DFT results

* intermetallic YZrSn2 (No. 6): PET-MAD-S 1.6 (machine-learned potential) V/N 25 Å^3/atom
* Li2H6PtO6 (P-3): r²SCAN+D3(BJ) V/N 7 Å^3/atom
* intermetallic TiPd3 (No. 139): PET-OMAD-S (machine-learned potential) V/N 15 Å^3/atom; vs lab value: TiPd3 (Pm-3m): volume 13.94 Å³/atom (diffraction)
* strontium nickel silicide (SrNiSi) (No. 129): CHGNet 0.3.0 (machine-learned potential) (remark: doubtful: it relaxed to a cell whose proportions differ from the given one's by over 8%) V/N 23 Å^3/atom
* Ca2PdGe (Amm2): r2SCAN meta-GGA V/N 25 Å^3/atom
* cadmium zinc selenide (CdZnSe2) (No. 122): PET-OMAD-S (machine-learned potential) V/N 25 Å^3/atom
* Al3P2As (No. 156), biaxially strained by +0.75% in the (0001) plane: GFN1-xTB (tight binding) V/N 22 Å^3/atom
* Au2NiSn (P4/mmm): MS-B86bl V/N 16 Å^3/atom